Calculated properties

Crystal; Symmetry; System; experiment; Functional; Remark; Result
rhombohedral barium palladium nickel silicide (BaPdNiSi); R3m, #160; -; -; LDA; -; enthalpy of formation -0.56 eV/atom
orthorhombic PdSnBi2 intermetallic; Cmmm, #65; -; -; PET-OMat-S (machine-learned potential); -; bulk modulus 49 GPa
cubic B4AsP3; P-43m, #215; -; -; r²SCAN; -; volume per atom 12.1 Å^3/atom
cubic Sc4CuAg3 intermetallic; Im-3m, #229; -; -; WC; doubtful: it includes the strain energy of another functional's geometry; alloy formation enthalpy from the Pm-3m parent compounds ScAg and ScCu 18.68 meV/atom
trigonal Ti2PtS2Se4; P3m1, #156; -; -; rVV10+SOC; -; calculated energy band gap 0.00 eV
β′-molybdenum trioxide; P2_1/c, #14; +1% (001) biaxial strain; unstrained MoO3 (P21/c): volume 13.18 Å³/atom (diffraction); r²SCAN; -; volume per atom 13.7 Å^3/atom
tetragonal LaGe2TaO8; I-4, #82; -; -; PET-MAD-S 1.6 (machine-learned potential); -; "wavenumber of the lowest-lying optical phonon at the Brillouin zone centre (negative if imaginary) 80.83 1/cm; direction-averaged lattice contribution to the thermal conductivity at 300 K 3.059 W/(m K); in-plane (⊥ c) lattice thermal conductivity at 300 K 3.599 W/(m K); phonon thermal conductivity along the c-axis at 300 K 1.979 W/(m K); mean phonon thermal conductivity κ_ph at 300 K, excluding phonon-isotope scattering 3.066 W/(m K)"
monoclinic yttrium hafnium zirconium phosphide (Y3Hf2ZrP6); C2/m, #12; -; -; vdW-DF-cx; doubtful: it includes the strain energy of another functional's geometry; alloy formation enthalpy from the R-3m parent compounds YHfP2 and YZrP2 -0.27 meV/atom
MgCd2HgSe4; Pmm2; -; -; PET-OMAD-S+D3(BJ) (machine-learned potential); -; bulk modulus 54 GPa
orthorhombic Na4Ag2PSb; Amm2, #38; -; -; HSE12s; doubtful; effective mass of electrons 0.31 m₀
cubic Na4Ca4As3P; P-43m, #215; -; -; r²SCAN; -; static ε_r 9.4
cubic TiCo4Au intermetallic; F-43m, #216; -; -; MACE-MPA-0 (machine-learned potential); -; volume per atom 12.7 Å^3/atom
trigonal lithium scandium telluride (LiScTe2); P-3m1, #164; -; -; HSE06; -; effective mass of electrons 0.55 m₀
KNaSnF6; P312; -; -; r²SCAN; -; "theoretical density 3.153 g/cm3; mean nearest-neighbor separation 2.089 angstrom; unit-cell edge length a 5.753 angstrom; average distance from the Sn site to its 6 nearest neighbors 1.977 angstrom"
β-CuCNS; R3m; -; band gap 3.6 eV (beta, hexagonal (rhombohedral), powder, UV-visible absorption); LAK; -; calculated energy band gap 2.45 eV
rhombohedral CsICl6; R-3m, #166; -; -; PBEsol; -; volume per atom 32.0 Å^3/atom
tetragonal Ni3Sn intermetallic; I4/mmm, #139; -3% (110) biaxial strain; -; r²SCAN; -; "mean density of states in a window of roughly ±0.2 eV centred on E_F 0.626 states/eV per atom; mean Fermi speed 4.245 10⁵ m/s; E_strained − E_unstrained 19.00 meV/atom; average in-plane stress (tensile positive) -7.458 GPa"
trigonal barium lead tantalum oxide (Ba3PbTa2O9); P-3m1, #164; -; -; PBEsol; -; "directionally averaged hole effective mass (harmonic mean) 0.566 m₀; G_H 47.22 GPa; modulus of elasticity (Hill average) 122.9 GPa; elastic stiffness constant C11 194.5 GPa; elastic stiffness constant C12 72.51 GPa"
CuAgHgGeS3Te; P1; -; -; HSE12s; -; calculated energy band gap 0.97 eV
tetragonal VCo3Al2 intermetallic; P4/mmm, #123; in the VCo3Ga2 lattice; -; HSEsol; without LO-TO splitting; highest optical phonon frequency at Γ 390 1/cm
BeZnGe2Sb3P; P1; -; -; HISS; -; calculated direct gap E_g,dir 1.252 eV
orthorhombic Cu2CdSiS2Se2; Fmm2, #42; -; -; PBEsol+D3; -; wavenumber of the lowest-lying optical phonon at the Brillouin zone centre (negative if imaginary) 39.01 1/cm
cubic Ni7Au intermetallic; Fm-3m, #225; -; -; optB88-vdW; -; volume per atom 11.8 Å^3/atom
cubic gold germanide (Au7Ge); Fm-3m, #225; -; -; MACE-MPA-0 (machine-learned potential); -; bulk modulus 118 GPa
monoclinic aluminum bismuth oxide (AlBiO3); C2/m, #12; +2% (001) biaxial strain; -; PBEsol; -; "E_strained − E_unstrained 5.098 meV/atom; average in-plane stress (tensile positive) 3.396 GPa"
monoclinic Sn2Pt2S7Te; Cm, #8; strained +5.4% in shear between [001] and [010]; -; HSE06; without LO-TO splitting; highest optical phonon frequency at Γ 345 1/cm
B-type scandium oxide; -; -; Sc2O3 (Ia-3): band gap 5.9 eV (single crystal); AM05; -; calculated direct gap E_g,dir 3.758 eV
orthorhombic V5Ag intermetallic; Cmmm, #65; -; -; PET-MAD-S 1.6 (machine-learned potential); -; bulk modulus 165 GPa
Ni8Sn; I4/mmm; -3% biaxial strain in the (001) plane; -; HSE03; -; calculated energy band gap 0.00 eV
RhIn2; Fm-3m; -; -; PBEsol; -; "mean density of states in a window of roughly ±0.2 eV centred on E_F 0.514 states/eV per atom; mean Fermi speed 8.492 10⁵ m/s; G_H 31.54 GPa; modulus of elasticity (Hill average) 86.26 GPa; elastic stiffness constant C11 150.0 GPa; elastic stiffness constant C12 87.55 GPa"
trigonal lithium thallium sulfide (LiTlS); P3m1, #156; strained +1.12% in shear between [0001] and [1-100]; -; HSE06; doubtful: the k-points may have missed a band edge, or a crossing of bands; calculated energy band gap 1.93 eV
CuCd2; Fm-3m; -; -; r2SCAN-L; -; calculated energy band gap 0.00 eV